formula, space group, case, theory, remark, result, experiment
B3 AlP, -, "(110) biaxial strain, ε = +1%", HSE06, -, computed minimum direct energy gap 3.993 eV, "unstrained AlP (zincblende, F-43m): smallest direct gap 3.62 eV (300 K, excitonic gap, photoluminescence)"
TiAs, P63/mmc, -0.5% uniaxial strain along [1-100], r2SCAN+rVV10, -, density of states N(E) averaged over approximately E_F ± 0.2 eV 0.466 states/eV per atom, -
trigonal HfSiC2, "P3m1, trigonal", -, GLLB-SC, -, average electron effective mass 0.73 m_e, -
rhombohedral LiNO3, "R-3c, rhombohedral", -, LDA, -, orientationally averaged effective hole mass (harmonic average) 3.647 m_e, -
trigonal Pb3SSeTe, "P3m1, trigonal", -, PBEsol, -, heat of formation -0.5 eV per atom, -
orthorhombic ZnSiO3, "Ibam, orthorhombic", +1% [010] uniaxial strain, PBEsol, -, "orientationally averaged effective hole mass (harmonic average) 1.597 m_e; strain energy 0.134 meV atom⁻¹; σ (uniaxial, tension positive) 0.390 GPa", -
Ge6SSe2Te3, C2, -, GLLB-SC, -, computed minimum direct energy gap 0.582 eV, -
MoS2, -, "2D form, uniaxial ε = +0.75% along the shortest lattice translation", revPBE, -, computed E_g 1.5 eV, -
alpha-PbO2-type GeO2, Pbcn, -, PET-MAD-S 1.6 (machine-learned potential), -, mean atomic volume 9 Å3/atom, GeO2 (P42/mnm): volume 9.26 Å³/atom (diffraction)
orthorhombic MgCd2ZnSe4, "Pmmm, orthorhombic", under 3 GPa pressure, PBE, -, mean atomic volume 21 Å3/atom, -
CuAlI3Br, Cm, at 1 GPa, PBE+D3(BJ), doubtful, shortest Cu–neighbor distance in the first coordination shell 2.665 angstrom, -
hexagonal GeSi2C3, "P63mc, hexagonal", fixed SnSi2C3 cell, GLLB-SC, -, computed E_g 3.0 eV, -